DFT results

caesium bismuth bromide perovskite by HSE -> calculated least direct gap 3.15 eV [observed: optical gap = 2.58 eV (layered vacancy-ordered triple perovskite, powder, 300 K, diffuse reflectance)]
TlY2Cl7 (R3) by HSE -> calculated least direct gap 5.63 eV, density 3.44 g/cm³, energy above competing phases 12 meV/atom [observed: TlY2Cl7 (phase not stated): density = 3.77 g/cm³ (single crystal, 5% Ce-doped)]
AgRuCl6 (R-3) by r²SCAN -> calculated least direct gap 0.43 eV
Li2PdI6 (P-31m) by HSE -> calculated least direct gap 1.35 eV
CaEu2SnS4 (Cmmm) by HSE -> calculated least direct gap 1.28 eV
lead metagermanate (PbGeO3) (Pm-3m) by HSE -> calculated least direct gap 3.01 eV
LuAuO2 (R-3m) by HSE -> calculated least direct gap 3.57 eV, density 10.62 g/cm³
RbBiP2S6 (P21) by HSE -> calculated least direct gap 3.21 eV